DFT results

We ran r2SCAN on monoclinic CuInW2O8 (C2/c) and found that its bulk elastic modulus is 137 GPa. We ran r2SCAN on triclinic NiV11O18 (P1) and found that its bulk elastic modulus is 227 GPa. When orthorhombic Sc4PSe3 (Cmmm) is calculated with r2SCAN, the bulk elastic modulus is 89 GPa. We ran r2SCAN+U on monoclinic Bi2ZnFe2O8(OH)2 (P2_1/c) and found that its bulk elastic modulus is 70 GPa. When orthorhombic Cs2TeS2 (Cmc2_1) is calculated with r2SCAN+rVV10, the bulk elastic modulus is 17 GPa. We ran r2SCAN on tetragonal Y8InSe4 (I4/m) and found that its bulk elastic modulus is 64 GPa. When PtGeTe (P213) is calculated with r2SCAN, the bulk elastic modulus is 121 GPa. We ran r2SCAN+U+rVV10 on triclinic Fe7Ti5O18 (P1) and found that its bulk elastic modulus is 195 GPa. When Ba5Nb2O9(O2) (C2/c) is calculated with r2SCAN+rVV10, the bulk elastic modulus is 88 GPa. We ran r2SCAN on trigonal Pa3Ru9B2 (P-3m1) and found that its bulk elastic modulus is 247 GPa. We ran r2SCAN on Ti3Co4Cu (R-3m) and found that its bulk elastic modulus is 167 GPa. When tetragonal GdAgTe2 (P-42_1m) is calculated with r2SCAN+rVV10, the bulk elastic modulus is 45 GPa. When monoclinic Bi2CuFeO6 (P2_1/c) is calculated with r2SCAN+U, the bulk elastic modulus is 169 GPa. When beta-chromium oxyhydroxide (Pmn2_1) is calculated with r2SCAN+U, the bulk elastic modulus is 182 GPa. Experimentally, it has a bulk modulus of 191 GPa (300 K, synchrotron X-ray diffraction to 6.2 GPa). When monoclinic Cs5Bi2Sb2 (C2/m) is calculated with r2SCAN+rVV10, the bulk elastic modulus is 13 GPa. When monoclinic La2CoAg (P2_1/m) is calculated with r2SCAN+rVV10, the bulk elastic modulus is 46 GPa.